With rev-vdW-DF2, we obtain for ScGe₂SbSe₅ (P3m1) an enthalpy of formation of -0.65 eV/atom.

Calculations on Cd₂Zn₃SeTe₄ (R3m) (uniaxial [1-100] strain of -2.4%) with DFT (LDA) yield a computed direct gap Eg,dir of 0.357 eV.

With PBE+D3(BJ), we obtain for 3R-MoSSe (R3m) (+2% (0001) biaxial strain) a static dielectric constant ε0 of 14.9.

Calculations on PtPd₃Ni₂Si₃ (Amm2) (uniaxial [100] strain of +2%) with DFT-PBEsol yield a d_max from Ni to its first coordination shell of 2.360 Å and an average lateral strain of -0.803 %.

Calculations on Mg4VN4 (P-43m) (-2.4% biaxial strain in the (110) plane) with DFT-PBEsol yield a crystal density of 3.209 g/cc, a mean nearest-neighbour distance of 2.017 Å, a shortest center-to-vertex distance in the N coordination polyhedron of 1.954 Å, a d_max from N to its first coordination shell of 2.132 Å and a perpendicular strain ε⊥ along the (110) normal of 1.780 %.

Calculations on HfVSe₄ (Pc) with DFT (LDA) yield a net magnetic moment μ of 0.17 μ_B/atom.

Calculations on CrTiRu₂O₈ (P2/m) with DFT-PBEsol (remark: doubtful) yield a crystal density of 5.945 g/cc, a mean nearest-neighbour distance of 1.907 Å, a cell parameter a of 4.637 Å, a lattice parameter b of 2.801 Å, a c of 9.249 Å and a ∠(a, c) of the conventional cell of 91.12 deg.

Calculations on TiZrTe₄ (P2/m) (P = 4 GPa) with PBE+D3(BJ) yield a near-Fermi-level density of states (DOS, window half-width ≈ 0.2 eV) of 0.396 states/eV per atom.

With DFT-PBE, we obtain for rocksalt YN (Fm-3m) a volume of 14.7 Å3/atom. As measured, it has a volume of 14.65 Å³/atom (diffraction).

Calculations on cubic HfO2 (Fm-3m) with DFT (LDA) yield a conduction-band effective mass of 0.79 m_e.

Calculations on HgMg3S2Se2 (P3m1) (-3% biaxial strain in the (11-20) plane, other dimensions held) with GW (G0W0 from PBE) yield a computed band gap of 2.06 eV.

With MACE-MPA-0 (machine-learned potential), we obtain for Pb₂TiSnO₆ (Pmm2) (remark: without LO-TO splitting) a highest optical phonon frequency at Γ of 680 1/cm.